PBE gives Zr$_{2}$N$_{2}$O in P2$_{1}$/m (initial symmetry P21/m) an average volume per atom of 13 Å³ per atom.
revTPSS gives Co$_{9}$Pt$_{2}$Pd in P4/mmm a net spin moment of 1.5 Bohr magnetons per atom.
MACE-MPA-0 (machine-learned potential) predicts that Mo2C in Pbcn (-1% biaxial strain in the (001) plane) has a strain energy E$_{s}$ of 3.789 meV atom⁻¹ and a mean biaxial stress (tension positive) of -4.900 GPa.
PBEsol gives Sr$_{2}$HfTiO$_{6}$ in P4/m an electron effective mass m* of 0.64 m_0.
PBE gives ScGe$_{2}$SbTe$_{5}$ in P3m1 (remark: doubtful: it includes the strain energy of another functional's geometry) a ΔE$_{f}$ of -0.4 eV atom⁻¹.
r2SCAN gives Cd$_{2}$HgS$_{3}$ in I$\bar{4}$m2 (-1% isotropic strain within the (001) plane) an a of 4.137 angstrom, a cell parameter along the c axis of 17.92 angstrom, a volumetric mass density of 5.648 g/cc, an average nearest-neighbor distance of 2.547 angstrom, a shortest center-to-vertex distance in the Cd coordination polyhedron of 2.542 angstrom and a maximum distance from Cd to its first-shell neighbors of 2.546 angstrom.
PBE predicts that ZrRu$_{2}$N$_{3}$ in I4/mmm has a ΔE$_{f}$ of -0.1 eV atom⁻¹.
MACE-MPA-0 (machine-learned potential) gives KBiAlTaO$_{6}$ in P4mm an average volume per atom of 12 Å³ per atom.
PET-OMAD-S (machine-learned potential) gives TiCrC2 in R-3m (-1.5% biaxial strain in the (11-20) plane) an average volume per atom of 9 Å³ per atom.
MACE-MPA-0 (machine-learned potential) gives RhIr$_{3}$O$_{8}$ in Cmmm (shear strain of +1.12% between the [001] and [010] directions) a strain energy E$_{s}$ of 0.411 meV atom⁻¹ and a τ of 1.063 GPa.
When Ag (P63/mmc) is measured, the volume is 17.81 Å³/atom (diffraction). PBEsol predicts that hexagonal close-packed silver has an average volume per atom of 17 Å³ per atom.
MACE-MPA-0 (machine-learned potential) gives BaFe$_{2}$PSb in I4mm a ΔE$_{f}$ of -0.5 eV atom⁻¹.
PET-OMat-S (machine-learned potential) gives CsMnAs in P4/nmm an average volume per atom of 35 Å³ per atom.
SevenNet-l3i5+D3(BJ) (machine-learned potential) predicts that InGaS$_{3}$ in R3c has an elastic constant C$_{44}$ of 6.30 GPa, a Poisson's ratio (Voigt–Reuss–Hill average) of 0.413, a polycrystalline longitudinal sound velocity of 4.354 km s⁻¹, a transverse elastic wave velocity in the polycrystal of 1.676 km s⁻¹ and a Debye temperature from elastic wave velocities of 207.4 K.
GW (G0W0@PBE) gives cubic perovskite yttrium orthoaluminate (P = 5 GPa) a theoretical bandgap of 4.6 eV.
PBE predicts that Cd8SSeTe6 in Pmm2 (-0.5% biaxial strain in the (100) plane) has an average volume per atom of 33 Å³ per atom.
PBEsol predicts that GeZrO$_{4}$ in Pc (at the lattice parameters of HfZrO$_{4}$) has an average nearest-neighbor distance of 1.926 angstrom and an average of the 7 shortest interatomic distances from the Ge site of 2.144 angstrom.
PBE+U gives Cu$_{2}$Fe$_{2}$Nb$_{2}$O$_{9}$ in P$\bar{3}$c1 a net spin moment of 0.0 Bohr magnetons per atom.
PET-OMat-S (machine-learned potential) gives Ru$_{4}$Ge$_{3}$C in R3 (under uniaxial strain of +1.5% in the [0001] direction, other dimensions fixed) a lowest Γ-point phonon frequency excluding acoustic modes (imaginary reported as negative) of 111.2 1/cm.
r2SCAN+rVV10 predicts that Cu$_{3}$In in P$\bar{3}$m1 has a theoretical bandgap of 0.0 eV.
r2SCAN predicts that thorium titanate in C2/c (under uniaxial strain of +1% in the [010] direction, other dimensions fixed) has an average nearest-neighbor distance of 1.962 angstrom, a shortest center-to-vertex distance in the Ti coordination polyhedron of 1.868 angstrom and a maximum distance from Ti to its first-shell neighbors of 2.030 angstrom.
GW (G0W0@PBEsol) gives OsGe in P2$_{1}$3 (at the lattice parameters of OsSi) a theoretical bandgap of 0.6 eV.
r2SCAN gives GaIn3O6 in R3 a theoretical direct gap E$_{g}$,dir of 2.141 eV.
PET-OMat-S (machine-learned potential) predicts that TiPt2Se4Te2 in C2/m (remark: doubtful: it relaxed to a cell whose proportions differ from the given one's by over 8%) has an average volume per atom of 29 Å³ per atom.